DFT results

When rhodium oxyhydroxide in R3m is calculated with r²SCAN, the net moment is 0.00 μB per atom.

We ran r2SCAN, from the Fermi surface on GaTi2 in P63/mmc and found that its mean plasma frequency is 3.27 eV.

When As8Nb3Ru in Cm is calculated with r²SCAN, the density is 7.59 g/cm³, the energy above competing phases is 109 meV/atom, the cohesive energy is 4.51 eV/atom and the states at Fermi level is 0.27 per eV per atom.

When Ba2O6ThZr in P4/mbm is calculated with r²SCAN, the density is 6.98 g/cm³ and the cohesive energy is 6.85 eV/atom.

When BeCa2O5Ti in Imma is calculated with r²SCAN, the energy of formation is -3.24 eV per atom.

We ran r²SCAN on AlRhZn in I4mm and found that its density is 7.91 g/cm³, its energy above competing phases is 158 meV/atom, its cohesive energy is 4.12 eV/atom and its states at Fermi level is 0.34 per eV per atom.

When AcLuS3 in Pnma is calculated with r²SCAN, the volume is 24.0 Å³ per atom.

When BiNbSe2 in P-6m2 is calculated with r2SCAN+rVV10, the share of sunlight that a flat surface absorbs is 47 %, the plasmonic quality −ε1/ε2 at 633 nm is 0.00 and the reflectance at 633 nm is 41 %.

We ran PBEsol on Cd4Sr in I4/mmm and found that its energy of formation is -0.25 eV per atom.

When Re2RuSiV2 in Cmmm is calculated with PBEsol, the volume is 13.2 Å³ per atom.

When Cs2(HF2)Br in P4/mmm is calculated with r²SCAN, the density is 4.05 g/cm³, the energy above competing phases is 25 meV/atom and the cohesive energy is 3.39 eV/atom.

When LuNbN2 in P63/mmc (temperature: 300) is calculated with Boltzmann equation in PET-MAD (on a structure that the potential relaxed and DFT didn't), the free path beyond which half of the heat is carried at 300 K by the Boltzmann equation in a learned potential is 125.9 nm.

When PdRa2 in Pa-3 is calculated with r²SCAN, the volume is 45.1 Å³ per atom.

When BaCdHSb in P4/nmm is calculated with r2SCAN+rVV10, the calculated band gap is 0.11 eV.

When BiNbO5Pt in Pm is calculated with r2SCAN+rVV10, the volume is 14.6 Å³ per atom.

We ran r2SCAN+rVV10 on Pb3Te2I2 in R-3m and found that its bulk modulus is 24 GPa, its shear modulus is 13 GPa and its Young's modulus is 33 GPa.

We ran a constant relaxation time in r2SCAN with spin-orbit coupling on Cu2S3Si in Imm2 (temperature: 600) and found that its Seebeck coefficient without doping at 600 K is -171 μV/K.

We ran phonons alone in r2SCAN, at 300 K on Al2CuTi in P4/mmm and found that its mean free path of electrons at 300 K in r2SCAN is 13.2 nm.

We ran r²SCAN on BaSnF6 in R-3 (remark: without LO-TO splitting) and found that its top optical phonon is 575 cm⁻¹.

We ran PBEsol, from the optical spectrum on Ir3Pd3Pt4H2 in Pmm2 (wavelength: 633, thickness: 10) and found that its plasma energy of the free electrons is 5.58 eV.

We ran r2SCAN+rVV10 on Ca2NBr in R-3m and found that its mean electron mass is 0.58 electron masses.

When Rb2BaTe2 in P-3m1 (element: Ba) is calculated with PET-MAD, harmonic (on a structure that the potential relaxed and DFT didn't), the lowest optical phonon at Γ (negative if imaginary) by a learned potential is 51 cm⁻¹, the highest phonon at Γ without the LO shift by a learned potential is 103 cm⁻¹, the lowest phonon among the waves that double the cell (negative if imaginary) by a learned potential is 23 cm⁻¹, the most imaginary phonon (negative, or 0 if there is none) by a learned potential is 0 cm⁻¹, the top of the phonon spectrum by a learned potential is 125 cm⁻¹ and the mean phonon frequency by a learned potential is 73 cm⁻¹.

When BNbO4 in I-4 is calculated with r²SCAN, the energy of formation is -2.64 eV per atom.

When AsCaNa in P-62m is calculated with G0W0@r2SCAN, the least direct gap by G0W0 from r2SCAN is 2.07 eV and the excess of the least direct gap over the band gap by G0W0 from r2SCAN is 0.00 eV.

When AlPSe4 in I222 is calculated with HSE06, the calculated band gap is 2.21 eV.

When GaGe2Hf3Tc3 in P-62m is calculated with isotropic Eliashberg theory in r2SCAN, the superconducting temperature by isotropic Eliashberg theory is 1.6 K.

When Al2O6U in P-31m (temperature: 300) is calculated with r²SCAN, the share of the heat-carrying phonons' scattering that is by four-phonon collisions at 300 K by the Boltzmann equation in r2SCAN is 2 % and the free path beyond which half of the heat is carried at 300 K by the Boltzmann equation in r2SCAN is 66.7 nm.

We ran r²SCAN on AgCd in Pm-3m and found that its net moment is 0.00 μB per atom.

We ran r²SCAN on stannous tungstate in C2/c and found that its density-of-states mass of the electrons is 3.23 mₑ, its electron mass in the lightest direction is 0.61 mₑ, its electron mass in the heaviest direction is 7.40 mₑ, its electrons' distance to the next band at their edge is 0.68 eV, its density-of-states mass of the holes is 2.20 mₑ and its hole mass in the lightest direction is 0.59 mₑ.

We ran r²SCAN on BaGe5 in P6/mmm and found that its volume is 22.9 Å³ per atom. Experiment gives BaGe5 (Imma) a volume of 23.24 Å³/atom (293 K, diffraction).

When Ca3O6Rh2 in C2/m is calculated with HSE06, the calculated least direct gap is 3.46 eV.

When thorium trichloride in P63/m is calculated with HSE06, the calculated band gap is 0.00 eV.